DFT results

Pb3S4Sn (space group C2/c, no. 15) / PBEsol (remark: doubtful: it includes the strain energy of another functional's geometry) / energy of formation -0.6 eV per atom
C2Cr (space group P6/mmm, no. 191) / PBEsol (remark: not the ground state) / net moment 0.7 μB per atom
NbSe6Sn2 (space group C2/m, no. 12) / r2SCAN+D3(BJ) / shortest distance from Nb to its first shell of neighbours 2.595 Å / longest distance from Nb to its first shell of neighbours 2.625 Å
germanium carbide (space group P6_3/mmc, no. 194), uniaxial strain ε = -3.6% along [0001] / GFN1-xTB (tight binding) (remark: doubtful: it relaxed to a cell whose proportions differ from the given one's by over 8%) / volume 19 Å³ per atom
Ba3SrMg4 (space group P4/mmm), -1.5% uniaxial strain along [001] / PBEsol / volume 38 Å³ per atom
Ta2SnO6 (space group C2/c), -1.5% biaxial strain in the (010) plane / PBEsol / volume 13 Å³ per atom [lab value: unstrained Ta2SnO6 (Cc): volume 12.85 Å³/atom (diffraction)]
CS14 (space group R-3m, no. 166), at 0.5 gigapascals / HSE06+D3 / change in volume -6.775 %
HfN7Zr6 (space group R-3m, no. 166), at 12 gigapascals / r2SCAN / density of states within about 0.4 eV of the Fermi level 0.308 states/eV per atom